{"compound": "CsRbMg2Cl6", "space_group": "P-6m2", "method": "GGA-PBEsol", "calculated energy gap [eV]": 4.83}
{"compound": "ordered Hf₀.₅Zr₀.₅O₂", "space_group": "Cmmm", "method": "HSE", "calculated smallest direct gap [eV]": 5.354}
{"compound": "rutile vanadium dioxide", "space_group": "P4₂/mnm", "method": "revTPSS", "average DOS within approximately ±0.2 eV of the Fermi level [states/eV per atom]": 0.450, "spin polarisation near the Fermi level [%]": 99.15, "highest spin magnetic moment among all atomic sites [Bohr magnetons]": 1.054}
{"compound": "Au₃Mg", "space_group": "Pm3̄m", "method": "revPBE", "average DOS within approximately ±0.2 eV of the Fermi level [states/eV per atom]": 0.315, "⟨v_F⟩ [10⁵ m/s]": 10.47}
{"compound": "Al₂Co₃Cu₃", "space_group": "Fmmm", "method": "GGA-PBEsol", "ρ_calc [g/cm3]": 7.752, "mean NN distance [Å]": 2.487, "a [Å]": 7.019, "lattice constant b [Å]": 7.050, "lattice constant c [Å]": 7.297, "avg. NN distance at the Cu site (12 neighbors) [Å]": 2.518}
{"compound": "GeN₈Si₂Sn₃", "space_group": "Pm", "system": "biaxial ε_∥ = +3%, (001) plane", "method": "PET-OMAD-S+D3(BJ) (machine-learned potential)", "volume [Å³ per atom]": 13.5}
{"compound": "CaO₆PbTa₂", "space_group": "P4/mmm", "system": "external pressure of 8 GPa", "method": "GGA-PBEsol", "average DOS within approximately ±0.2 eV of the Fermi level [states/eV per atom]": 0.364}
{"compound": "CdMgO₄Zn₂", "space_group": "P3m1", "system": "-2% strain applied along the [11̄00] axis", "method": "CHGNet 0.3.0 (machine-learned potential)", "volume [Å³ per atom]": 13.4}
{"compound": "rutile germanium dioxide", "space_group": "P4₂/mnm", "system": "-1.6% strain applied along the [100] axis", "lab value": "unstrained GeO2 (rutile, P42/mnm): band gap 4.68 eV", "method": "HSE06@PBE", "calculated smallest direct gap [eV]": 3.014}
{"compound": "O₃SnZr", "space_group": "R3m", "system": "biaxial ε_∥ = -1%, (0001) plane", "method": "r²SCAN", "strain energy [meV atom⁻¹]": 2.644, "mean biaxial stress (tension positive) [GPa]": -2.884}
{"compound": "ordered Si₂.₅Ge₀.₅C₂", "space_group": "R3m", "method": "rev-vdW-DF2", "a [Å]": 3.059, "lattice constant c [Å]": 46.70, "ρ_calc [g/cm3]": 3.437, "mean NN distance [Å]": 1.945}
{"compound": "LaNbO₆Sr₂", "space_group": "P4/mmm", "method": "SevenNet-l3i5 (machine-learned potential)", "volume [Å³ per atom]": 16.4}
{"compound": "ordered Hf₀.₂₅Zr₀.₇₅S₂", "space_group": "P4̄3m", "method": "GGA-PBEsol", "remark": "without LO-TO splitting", "maximum zone-center phonon frequency (no LO-TO splitting) [cm-1]": 381}
{"compound": "Ga2AlAs2Sb", "space_group": "I-4m2", "method": "GGA-PBE", "volume [Å³ per atom]": 25.7}
{"compound": "GeO₆Si₂", "space_group": "C2", "system": "biaxial ε_∥ = +3.6%, (001) plane", "method": "GGA-PBE", "remark": "doubtful", "m_h* (harmonic average over directions) [m0]": 3.362}
{"compound": "high-temperature tetragonal lanthanum cuprate", "system": "biaxial ε_∥ = +1%, (001) plane", "method": "GGA-PBE", "(001) out-of-plane strain [%]": -0.820}
{"compound": "H₂LiZn", "space_group": "P4/mmm", "method": "LAK", "average DOS within approximately ±0.2 eV of the Fermi level [states/eV per atom]": 0.149}
{"compound": "BiSbTe₃", "system": "2D sheet, biaxially strained in plane by +1%", "method": "LDA", "strain energy [meV atom⁻¹]": 1.416, "mean normal membrane stress (tension positive) [N/m]": 0.755}
{"compound": "CaTiO₃ (calcium titanate)", "space_group": "Pm3̄m", "system": "same cell size and shape as SrTiO₃", "lab value": "unstrained CaTiO3 (Pnma): band gap 3.6 eV (approximate)", "method": "GW (G0W0 from PBE)", "calculated energy gap [eV]": 3.27}
{"compound": "CoPdSi₂", "space_group": "P4mm", "method": "PET-OMat-S (machine-learned potential)", "volume [Å³ per atom]": 12.9}
{"compound": "CdLi₂Pb", "space_group": "Fm3̄m", "lab value": "volume 18.71 Å³/atom (diffraction)", "method": "GGA-PBE", "volume [Å³ per atom]": 20.1}
{"compound": "Br₃CsHg", "space_group": "P6₃/mmc", "lab value": "Br3CsHg (P32): volume 37.04 Å³/atom (296 K, diffraction)", "method": "GGA-PBEsol", "volume [Å³ per atom]": 34.5}
{"compound": "CoO₂Zn", "space_group": "P3m1", "method": "TPSS", "remark": "not the ground state; doubtful", "average DOS within approximately ±0.2 eV of the Fermi level [states/eV per atom]": 0.026, "spin polarisation near the Fermi level [%]": -10.90}
{"compound": "L10 FePt", "lab value": "ordered moment 2.8 μB (for Fe, by neutron diffraction, on a bulk sample)", "method": "TPSS", "average DOS within approximately ±0.4 eV of the Fermi level [states/eV per atom]": 0.920, "highest spin magnetic moment among all atomic sites [Bohr magnetons]": 2.963}
{"compound": "zircon-type hafnium silicate", "method": "HSE06@PBE", "calculated smallest direct gap [eV]": 7.829}
{"compound": "CCr₃N₃Ta", "space_group": "P3m1", "system": "+1.6% strain applied along the [0001] axis", "method": "r²SCAN", "average DOS within approximately ±0.2 eV of the Fermi level [states/eV per atom]": 0.395, "strain energy [meV atom⁻¹]": 5.091, "uniaxial tensile stress (negative in compression) [GPa]": 11.38}
{"compound": "F₂H₂LiY", "space_group": "R3m", "method": "optB88-vdW", "volume [Å³ per atom]": 12.7}
{"compound": "ordered In₀.₅Al₀.₅N", "space_group": "Cm", "lab value": "In0.5Al0.5N (alloy, wurtzite, P63mc): optical gap 2.56 eV (film, sputtered on sapphire, degenerate n-type 10^20-10^21 cm-3, Burstein-Moss shifted)", "method": "GLLB-SC", "calculated energy gap [eV]": 2.37}
{"compound": "CaGe₄Mg₇", "space_group": "P4̄3m", "method": "PET-OMAD-S+D3(BJ) (machine-learned potential)", "formation energy per atom [eV/atom]": -0.33}
{"compound": "HMnO₂", "space_group": "Pmn2₁", "method": "PBEsol+U", "remark": "not the ground state", "highest spin magnetic moment among all atomic sites [Bohr magnetons]": 3.395}
{"compound": "B₄TaY", "space_group": "Pmmm", "method": "r²SCAN", "calculated energy gap [eV]": 0.00}
{"compound": "ordered W₀.₅Mo₀.₅", "space_group": "Cmmm", "system": "biaxial ε_∥ = -4.5%, (001) plane", "method": "PET-OMat-S (machine-learned potential)", "remark": "without LO-TO splitting", "maximum zone-center phonon frequency (no LO-TO splitting) [cm-1]": 244}